NaCuSe (P4/nmm)
functional: PET-MAD-S 1.6 (machine-learned potential)
wavenumber of the lowest-lying optical phonon at the Brillouin zone centre (negative if imaginary): 65.50 cm^-1

ScZnInO4 (R3m), -1% isotropic strain within the (0001) plane
functional: MACE-MPA-0+D3(BJ) (machine-learned potential)
elastic strain energy: 2.444 meV/atom
⟨σ∥⟩ (tension positive): -3.115 GPa

TiTaSiGe (Pmmm)
functional: MACE-MPA-0 (machine-learned potential)
ΔEf: -0.32 eV per atom

WMoS2Se2 (Cm), -0.75% isotropic strain within the (100) plane
functional: r2SCAN+rVV10
CBM effective mass: 0.60 m0

wurtzite GaSb
functional: r²SCAN
volume per atom: 28.9 Å³ per atom

ordered In0.25Ga0.75N (Pm), +2% uniaxial deformation along [010], cell otherwise fixed
functional: PBE
calculated band gap: 0.80 eV
experimental value: In0.25Ga0.75N (alloy, wurtzite, P63mc): band gap 2.71 eV (film, spectroscopic ellipsometry)

CaCd2S3 (Cmmm), with the lattice vectors of SrCd2S3
functional: LDA
density of states within about 0.2 eV of the Fermi energy: 0.198 states/eV per atom

TiMo (Cmmm)
functional: r²SCAN
density of states within about 0.2 eV of the Fermi energy: 1.109 states/eV per atom
average vF: 4.650 10⁵ m/s